At the revTPSS level, tetragonal Ag1 Cr1 Nb2 [No. 123] (remark: doubtful: it relaxed to a cell whose proportions differ from the given one's by over 8%) shows a volume of 16.2 Å³ per atom. According to SevenNet-l3i5 (machine-learned potential), TaMnRh2 [P4/mmm] (remark: doubtful: it relaxed to a cell whose proportions differ from the given one's by over 8%) has a volume of 15.0 Å³ per atom. According to vdW-DF3-opt1, CuZrN2 [P3m1] has a volume of 11.8 Å³ per atom. According to MACE-MPA-0 (machine-learned potential), B35 iron germanide (+0.8% axial strain in the [11-20] direction) has a volume of 14.2 Å³ per atom. In experiments on unstrained FeGe (P213), the volume is 12.89 Å³/atom (diffraction). According to PBEsol, monoclinic Al2 Cu4 In1 S4 Sc1 Se4 [No. 5] ((100)-plane biaxial strain: -2%) has a volume of 20.4 Å³ per atom. At the PET-OMat-S (machine-learned potential) level, monoclinic As2 Cs1 O7 V1 [No. 5] shows a volume of 20.0 Å³ per atom. According to r²SCAN+SOC, CsHI2 [I4/mcm] has a volume of 42.9 Å³ per atom. According to PBEsol, rhombohedral Sb2 Sn2 Sr1 [No. 166] has a volume of 31.3 Å³ per atom. At the PBEsol level, rhombohedral Nb2 W5 [No. 166] ((11-20)-plane biaxial strain: +1%) shows a volume of 16.3 Å³ per atom. According to SevenNet-0 (machine-learned potential), trigonal Cd2 Hg2 S1 Te3 [No. 156] ((0001)-plane biaxial strain: +0.5%) has a volume of 34.4 Å³ per atom. According to PBEsol, rhombohedral silver bismuth selenide [No. 166] has a volume of 23.7 Å³ per atom. In the lab, it shows a volume of 24.77 Å³/atom (diffraction). At the PBEsol level, orthorhombic O15 Sr1 V10 [No. 64] (+1% axial strain in the [010] direction) shows a volume of 9.7 Å³ per atom. In experiments on unstrained O15 Sr1 V10 (Cmce), the volume is 10.29 Å³/atom (diffraction). According to PET-OMAD-S (machine-learned potential), orthorhombic Ga1 In2 S1 [No. 63] ((010)-plane biaxial strain: -3%) has a volume of 21.3 Å³ per atom. According to rVV10, HfVSn2S8 [P3m1] (no spin) has a volume of 22.0 Å³ per atom. According to r2SCAN, triclinic manganese hexafluorotitanate (MnTiF6) [No. 2] ((010)-plane biaxial strain: -3%) has a volume of 12.8 Å³ per atom. At the MACE-MPA-0 (machine-learned potential) level, tetragonal Ag1 F4 Li3 Sr4 Te4 [No. 121] (-3% axial strain in the [110] direction) shows a volume of 22.5 Å³ per atom. At the r2SCAN level, rhombohedral LaCuO3 (+1% axial strain in the [11-20] direction) shows a volume of 11.5 Å³ per atom. In experiments on unstrained LaCuO3 (R-3c), the volume is 11.54 Å³/atom (diffraction). According to PBEsol, rhombohedral As3 Ga4 In3 Sb4 [No. 160] ((0001)-plane biaxial strain: +2.4%) has a volume of 29.5 Å³ per atom. According to CHGNet 0.3.0 (machine-learned potential), tetragonal Co4 Nb1 Ti5 [No. 123] (under an applied pressure of 3 GPa) has a volume of 13.8 Å³ per atom. According to PET-OMat-S (machine-learned potential), orthorhombic CZTS (Cu2ZnSnS4) [No. 42] has a volume of 20.3 Å³ per atom. When Cu2ZnSnS4 (I-4) is measured, the volume is 20.02 Å³/atom (293 K, diffraction). At the AM05 level, cubic perovskite strontium stannate ((111)-plane biaxial strain: +3%) shows a volume of 14.0 Å³ per atom. Measurements on unstrained SrSnO3 (Pnma) find a volume of 13.13 Å³/atom (diffraction). According to PET-MAD-S 1.6 (machine-learned potential), trigonal C2 P2 Ti3 V1 [No. 164] has a volume of 12.1 Å³ per atom. According to PBEsol, ZrAl6 [Fm-3m] has a volume of 18.5 Å³ per atom. At the r2SCAN level, Ag2ZnSnSTe3 [Cm] shows a volume of 29.6 Å³ per atom.